In experiments on MgV2O4 (I41/amd), the ordered moment is 0.7 μB (for V, neutron diffraction). MgV2O4 in I41/amd was studied in r2SCAN+rVV10 (remark: doubtful: the run may have ended in a false, metastable or unconverged electronic or spin state), where its density of states within about 0.4 eV of the Fermi level equals 0.451 states/eV per atom and its largest spin moment on one atom equals 1.556 μB.
Within HSE12, Mg3Y3Pt2Cu in P31m is found to have a density of states within about 0.4 eV of the Fermi level of 0.539 states/eV per atom.
The neutral Va_Mg defect (next to 1 Ga, 3 Mg and 12 Zn) in Mg3Zn8Ga in Cm (36-atom supercell) was studied in PBEsol, where its density of states within about 0.4 eV of the Fermi level equals 0.301 states/eV per atom.
Within r2SCAN+SOC, Ga substituting for Ge in Pd2Ge in I4/mmm (1 in 8) is found to have a density of states within about 0.4 eV of the Fermi level of 0.416 states/eV per atom.
The Pt_V defect in karelianite (divanadium trioxide) (on 1 of 16 sublattice sites) was studied in HSEsol, where its density of states within about 0.4 eV of the Fermi level equals 0.195 states/eV per atom, its spin polarisation near the Fermi level equals 71.41 %, its net spin moment of the cell equals 27 μB and its largest spin moment on one atom equals 1.639 μB.
Within LDA, the neutral Va_Ag defect (site 1 of 4) in Ag2Al in Cm (36-atom supercell) is found to have a density of states within about 0.4 eV of the Fermi level of 0.281 states/eV per atom.
Within LDA, SnGe3Si in R3m is found to have a density of states within about 0.4 eV of the Fermi level of 0.076 states/eV per atom.
Within PBEsol, Ta3Mo2 in P4/mmm is found to have a density of states within about 0.4 eV of the Fermi level of 0.880 states/eV per atom.
The neutral Va_In defect (4-fold site) in MgSnIn4Se8 in R3m (28-atom supercell) was studied in optB88-vdW, where its density of states within about 0.4 eV of the Fermi level equals 0.109 states/eV per atom.
The Na_Ir defect in D019 WIr3 (on 1 of 18 sublattice sites) was studied in r2SCAN, where its density of states within about 0.4 eV of the Fermi level equals 0.528 states/eV per atom.
The Ru_Mn defect in Mn3Pt in Pm-3m (x_Ru = 8.33%) was studied in PBEsol (remark: doubtful), where its density of states within about 0.4 eV of the Fermi level equals 0.942 states/eV per atom, its spin polarisation near the Fermi level equals 6.63 % and its largest spin moment on one atom equals 2.718 μB.
Br substituting for Te (next to 1 Ti and 2 Zr) in HfZr2TiTe8 in P2/m (1 in 16) was studied in r2SCAN+D3(BJ), where its density of states within about 0.4 eV of the Fermi level equals 0.376 states/eV per atom.
CaLa3Pt8 in R3m was studied in HSE12s, where its density of states within about 0.4 eV of the Fermi level equals 0.430 states/eV per atom.
The Pt_Pd defect (site 2 of 3) in Ba2Pd4SbBi3 in C222 (on 1 of 12 sublattice sites) was studied in r2SCAN, where its density of states within about 0.4 eV of the Fermi level equals 0.489 states/eV per atom.
Within LDA+U, UO2 in Fm-3m (remark: doubtful) is found to have a density of states within about 0.4 eV of the Fermi level of 1.412 states/eV per atom and a spin polarisation near the Fermi level of 99.97 %.
Within PBEsol, LiTcF6 in Fm-3m is found to have a density of states within about 0.4 eV of the Fermi level of 0.997 states/eV per atom.
Within HSE06, Mg4Ag3In in P4/mmm is found to have a density of states within about 0.4 eV of the Fermi level of 0.232 states/eV per atom.
Ta substituting for Mo (8-fold site) in Nb3WMo4 in P4/mmm (6.25% Ta) was studied in r2SCAN+SOC, where its density of states within about 0.4 eV of the Fermi level equals 0.583 states/eV per atom.
Within PBEsol, the Se_B defect in AlB2-type tantalum diboride in P6/mmm (on 1 of 16 sublattice sites) is found to have a density of states within about 0.4 eV of the Fermi level of 0.359 states/eV per atom.
Within TM, Sr3TaAl2O9 in P-3m1 is found to have a density of states within about 0.4 eV of the Fermi level of 0.344 states/eV per atom.
Bi2In3SbTe9 in Cm was studied in LDA, where its density of states within about 0.4 eV of the Fermi level equals 0.290 states/eV per atom.
Within r2SCAN, the neutral Nb_Rh defect in Nb2RhAl3 in P63/mmc (36-atom supercell) is found to have a density of states within about 0.4 eV of the Fermi level of 0.586 states/eV per atom.
Within PBEsol, the neutral Va_Pt defect in YPtPdIn in P63mc (32-atom supercell) is found to have a density of states within about 0.4 eV of the Fermi level of 0.532 states/eV per atom.
Sn substituting for Zr (8-fold site) in Zr5Ge3 in P63/mcm (1 in 20) was studied in PBEsol, where its density of states within about 0.4 eV of the Fermi level equals 0.576 states/eV per atom.
The neutral Va_Ta defect (8-fold site) in Ta3W2 in I4/mmm (25-atom supercell) was studied in HSE06, where its density of states within about 0.4 eV of the Fermi level equals 0.773 states/eV per atom.
The neutral Au_Al defect in YAuAgAl in F-43m (32-atom supercell) was studied in LDA, where its density of states within about 0.4 eV of the Fermi level equals 0.420 states/eV per atom.
Within optB88-vdW, the neutral Va_Si defect in PtGaSi in P4/nmm (24-atom supercell) is found to have a density of states within about 0.4 eV of the Fermi level of 0.399 states/eV per atom.
The neutral Ti_Nb defect (next to 4 Cu, 8 Nb and 2 Ti) in TiNb2Cu in P4mm (32-atom supercell) was studied in PBEsol, where its density of states within about 0.4 eV of the Fermi level equals 1.024 states/eV per atom.
The neutral Va_W defect in W4Mo in I4/m (25-atom supercell) was studied in r2SCAN+SOC, where its density of states within about 0.4 eV of the Fermi level equals 0.477 states/eV per atom.
The neutral Va_Pt defect (next to 6 La and 1 Ru) in La6RuPt2Pd in R3 (30-atom supercell) was studied in r2SCAN, where its density of states within about 0.4 eV of the Fermi level equals 0.848 states/eV per atom.
Within r2SCAN, the neutral Va_Pd defect in CaPdRhGe2 in I-4m2 (25-atom supercell) is found to have a density of states within about 0.4 eV of the Fermi level of 0.461 states/eV per atom.
Within vdW-DF2, the Ni_Ru defect in Sc4RuPd3 in P4/mmm (on 1 of 4 sublattice sites) is found to have a density of states within about 0.4 eV of the Fermi level of 0.656 states/eV per atom.